First-principles data

Nb2SiC (space group P4/mmm) (-2% biaxial strain in the (001) plane) was studied in MACE-MPA-0 (machine-learned potential), where its energy relative to the unstrained structure equals 19.99 meV/atom and its average in-plane stress (tensile positive) equals -12.18 GPa.
Fe2CoMn (space group P4/mmm, no. 123) was studied in PET-OMat-S (machine-learned potential), where its E_f equals 0.04 eV/atom.
Within GGA-PBEsol, matlockite-type SrFCl (space group P4/nmm) (-2.4% biaxial strain in the (001) plane) is found to have a strain perpendicular to the (001) plane of 2.686 %.
Ag3Cu3SnGe (space group Pmm2, no. 25) was studied in GGA-PBE, where its average volume per atom equals 16.4 Å3/atom.
Within EAM (force field), Ti2TaW3 (space group P3m1, no. 156) (+0.8% biaxial strain parallel to (0001)) is found to have an energy relative to the unstrained structure of 2.474 meV/atom and an average in-plane stress (tensile positive) of 2.917 GPa.
ordered Cd0.25Zn0.75S (space group Cm, no. 8) (under an applied pressure of 12 GPa) was studied in GGA-PBE, where its calculated direct band gap equals 2.121 eV. Experimentally, Cd0.25Zn0.75S (alloy, P63mc) has a band gap of 3.2 eV (film, optical absorption).
A sheet of Bi2InSbSe6 was studied in r²SCAN, where its mean nearest-neighbor separation equals 2.799 Å, its distance between the outermost atomic planes equals 6.863 Å, its length of lattice vector a equals 4.069 Å, its b-axis length equals 7.080 Å and its first-shell ⟨d⟩ at the Se site equals 2.914 Å.
Within SCAN, ZnSiO3 (space group R3m, no. 160) is found to have a calculated band gap of 0.00 eV.
InGa6AlN8 (space group Cm, no. 8) (-3% [100] uniaxial strain) was studied in HSE06@PBE, where its calculated band gap equals 2.94 eV.
GeZrN2 (space group P-6m2, no. 187) was studied in PET-OMAD-S (machine-learned potential), where its lowest zone-center optical phonon frequency (negative if imaginary) equals -127.4 cm^-1.
Within GGA-PBEsol, W5Te8 (space group P-3m1) (remark: doubtful: it includes the strain energy of another functional's geometry) is found to have an E_f of 0.38 eV/atom.
Within MS2, CsLiAu2Cl6 (space group I-4m2, no. 119) (remark: doubtful: it includes the strain energy of another functional's geometry) is found to have an E_f of -0.87 eV/atom.
L12 NiPt3 was studied in PET-OMat-S (machine-learned potential) (remark: not the ground state), where its VRH shear modulus G equals 74.65 GPa, its VRH Young's modulus equals 201.5 GPa, its single-crystal elastic constant C11 equals 295.3 GPa, its single-crystal elastic constant C12 equals 187.8 GPa and its single-crystal elastic constant C44 equals 93.00 GPa.
PdCo3GeSi3 (space group Pm, no. 6) was studied in GGA-PBEsol, where its E_f equals -0.54 eV/atom.
ScGaAl2N4 (space group Pm, no. 6) (+0.8% biaxial strain parallel to (001)) was studied in PET-MAD-S 1.6 (machine-learned potential), where its average volume per atom equals 11.7 Å3/atom.
Within GGA-PBEsol, Na2FCl (space group R-3m, no. 166) is found to have a lowest zone-center optical phonon frequency (negative if imaginary) of 129.4 cm^-1 and a mean electronic dielectric constant ε∞ of 2.319.
LiNiInF6 (space group P-31c, no. 163) was studied in PBE+U, where its length of lattice vector a equals 5.216 Å and its lattice constant c equals 9.045 Å.
Ta2Nb3N5 (space group Cm) (+2% biaxial strain in the (001) plane) was studied in GGA-PBE, where its length of lattice vector a equals 12.89 Å, its b-axis length equals 3.017 Å, its lattice constant c equals 5.813 Å, its density equals 10.49 g/cm^3, its mean nearest-neighbor separation equals 2.218 Å and its minimum first-shell distance around Nb equals 2.216 Å.
Within GGA-PBEsol, AgNa4Cl5 (space group Immm, no. 71) is found to have an average volume per atom of 21.5 Å3/atom.
RbTl2Bi (space group Fm-3m) (on the lattice of KTl2Bi) was studied in PW91, where its lowest zone-center optical phonon frequency (negative if imaginary) equals 56.36 cm^-1.
Within GGA-PBEsol, Nb6WC2O5 (space group P3m1, no. 156) (in the unit cell of Nb6WC2N5) is found to have a density of states N(E) averaged over approximately EF ± 0.4 eV of 0.412 states/eV per atom.
Within TPSS, hexagonal close-packed Pd is found to have an average volume per atom of 14.9 Å3/atom. In experiments on Pd (Fm-3m), the volume is 14.71 Å³/atom (diffraction).
Within GGA-PBEsol, cubic AlSb (ε_biax = +4.5% in the (111) plane, all other strains zero) is found to have a calculated direct band gap of 0.602 eV. Experimentally, AlSb (F-43m) has a smallest direct gap of 2.22 eV (single crystal, 300 K, p-type, electroreflectance).
Within GGA-PBE, MnNiP (space group P-62m, no. 189) is found to have a density of states N(E) averaged over approximately EF ± 0.2 eV of 0.640 states/eV per atom, an electron spin polarization in an energy window around EF of -56.67 % and a maximum local spin moment of 2.414 Bohr magnetons.
Within r²SCAN+rVV10, Sr2RhO4 (space group I4/mmm, no. 139) (under an applied pressure of 6 GPa) is found to have a calculated band gap of 0.00 eV.
Ni2AgSn (space group F-43m) was studied in GGA-PBEsol, where its calculated band gap equals 0.00 eV.
AlB4N4As (space group Cm, no. 8) was studied in SevenNet-l3i5 (machine-learned potential) (remark: doubtful: it includes the strain energy of another functional's geometry), where its E_f equals -0.65 eV/atom.
ScNbCS (space group R3m, no. 160) (-2.4% [0001] uniaxial strain) was studied in r²SCAN, where its average Poisson strain equals 0.581 %.
ScInAlN3 (space group P3m1) was studied in PET-OMat-S (machine-learned potential), where its bulk modulus B0 equals 192 GPa.
In2Ga2SeTe3 (space group Fmm2) (-1.2% biaxial strain in the (001) plane) was studied in GGA-PBE, where its maximum distance from Ga to its first-shell neighbors equals 2.686 Å and its strain perpendicular to the (001) plane equals 0.739 %.
H4MnO2Br2 (space group C2/m) (+3% uniaxial strain along [010]) was studied in GGA-PBEsol (remark: not the ground state), where its net spin moment equals 0.56 μB/atom.
Within PBE0@PBE, wurtzite GaP (space group P63mc, no. 186) is found to have a calculated direct band gap of 2.827 eV. As measured, GaP (P63mc) has a band gap of 2.19 eV (nanostructure, film, 10 K, photoluminescence excitation).